First-principles data

Q: What does PBEsol+D3(BJ) give for Te (tellurium) (P3$_1$21) (+0.5% strain applied along the [0001] axis) (remark: doubtful: it relaxed to a cell whose proportions differ from the given one's by over 8%)?
A: The volume is 30.9 A^3/atom.
When unstrained Te (P3121) is measured, the volume is 33.94 Å³/atom (diffraction).

Task: estimate the r2SCAN result for Ca$_2$LaNbO$_6$ (R3) ((0001) in-plane biaxial strain of +1%).
Answer: volume 14.5 A^3/atom

Q: What does r²SCAN+SOC give for BaSr3SnGe3 (Pmm2)?
A: The volume is 31.6 A^3/atom.

Task: estimate the PET-OMat-S (machine-learned potential) result for NbTaB2 (Pmc21).
Answer: volume 11.5 A^3/atom

Task: estimate the PBEsol result for TlInS (Cmcm) ((001) in-plane biaxial strain of -0.8%).
Answer: volume 26.3 A^3/atom

Q: What does PET-OMat-S (machine-learned potential) give for BaSr$_3$Zn$_2$ (P4mm)?
A: The volume is 39.2 A^3/atom.

Q: What does r²SCAN+rVV10 give for PdSiS$_3$ (C2/m) (-2.25% strain applied along the [010] axis)?
A: The volume is 20.5 A^3/atom.

Task: estimate the HSE06 result for MgSc$_2$CSn (P4/mmm).
Answer: volume 18.0 A^3/atom

Task: estimate the PET-OMAD-S (machine-learned potential) result for LiTlO$_2$ (P3m1).
Answer: volume 12.9 A^3/atom

Task: estimate the HISS+SOC result for BaSrS$_2$O$_8$ (R$\bar{3}$).
Answer: volume 14.6 A^3/atom

Task: estimate the r²SCAN+D3(BJ) result for AuSbS2 (Cm).
Answer: volume 23.2 A^3/atom

Task: estimate the SevenNet-l3i5 (machine-learned potential) result for AgTl$_2$AlF$_6$ (Fm$\bar{3}$m).
Answer: volume 16.1 A^3/atom

Q: What does LDA give for Ba$_2$AuIn$_3$ (Cm)?
A: The volume is 28.5 A^3/atom.

Task: estimate the OFR2 result for LaIrSi$_3$ (I4mm).
Answer: volume 18.0 A^3/atom
Measurements on it find a volume of 17.99 Å³/atom (diffraction).

Task: estimate the HSE06 result for Cr3Si (Pm-3n) (-1.2% biaxial strain in the (110) plane).
Answer: volume 10.8 A^3/atom
As measured, unstrained Cr3Si (Pm-3n) has a volume of 11.81 Å³/atom (diffraction).

Q: What does r²SCAN+D3(BJ)-ATM give for kotulskite (PdTe) (P63/mmc)?
A: The volume is 21.5 A^3/atom.
When PdTe (P63/mmc) is measured, the volume is 21.17 Å³/atom (diffraction).

Q: What does r2SCAN give for AgCd2GaO4 (I-42m)?
A: The volume is 14.8 A^3/atom.

Q: What does rVV10 give for Au$_4$H$_4$SeS$_3$ (Cm) ((100) in-plane biaxial strain of -2.4%)?
A: The volume is 19.2 A^3/atom.

Task: estimate the LDA result for InAl$_3$P$_2$As$_2$ (P$\bar{4}$m2).
Answer: volume 22.3 A^3/atom

Task: estimate the SG4 result for orthorhombic barium disilicide ((010) in-plane biaxial strain of -1.6%).
Answer: volume 26.8 A^3/atom
In experiments on unstrained BaSi2 (Pnma), the volume is 29.03 Å³/atom (diffraction).

Q: What does PET-OMat-S (machine-learned potential) give for Cd$_5$SeTe$_4$ (I$\bar{4}$m2)?
A: The volume is 35.0 A^3/atom.

Task: estimate the r²SCAN+SOC result for Ta2VN3 (P-62c).
Answer: volume 10.7 A^3/atom

Task: estimate the PBEsol result for SrPtAgGe$_2$ (F222).
Answer: volume 20.1 A^3/atom

Task: estimate the HISS result for Hg$_3$MoN$_4$ (Pmn2$_1$).
Answer: volume 15.5 A^3/atom

Q: What does HSE06 give for TaAlCu$_4$ (F$\bar{4}$3m)?
A: The volume is 13.4 A^3/atom.

Task: estimate the HSE03+SOC result for CsSnFBr2 (P21/m) (at 6 GPa).
Answer: volume 26.0 A^3/atom

Task: estimate the HISS+SOC result for MgAg2SiSe4 (I-42m).
Answer: volume 25.1 A^3/atom

Q: What does r2SCAN give for CdAlB$_4$ (P6/mmm) (remark: doubtful)?
A: The volume is 9.8 A^3/atom.

Task: estimate the PBEsol result for InGaAs$_2$ (P4/nmm).
Answer: volume 21.2 A^3/atom

Task: estimate the PET-MAD-S 1.6 (machine-learned potential) result for Ga$_2$Te$_5$ (digallium pentatelluride) (I4/m) ((001) in-plane biaxial strain of -2.4%).
Answer: volume 31.2 A^3/atom

Task: estimate the HSE06 result for ZnHg$_3$S$_4$ (Amm2).
Answer: volume 24.4 A^3/atom

Task: estimate the PBEsol result for RbScGeBr$_3$Cl$_3$ (P1).
Answer: volume 32.9 A^3/atom